{"compound": "Ag5Zn", "space_group": "P-6m2", "method": "PET-MAD-S 1.6 (machine-learned potential)", "bulk modulus [GPa]": 84}
{"compound": "Sr₂Sc₂Si₂PN₅", "space_group": "#1", "method": "PBEsol", "elastic Debye temperature [K]": 494.2}
{"compound": "K₂HgTe", "space_group": "#225", "method": "r²SCAN", "energy of formation [eV/atom]": -0.92}
{"compound": "perovskite KMgF₃", "method": "r²SCAN", "mean lattice thermal conductivity at 300 K [W/(m K)]": 7.155, "mean lattice thermal conductivity at 300 K with a single isotope of each element [W/(m K)]": 7.220, "expt.": "thermal conductivity 10 W/(m K) (295 K)"}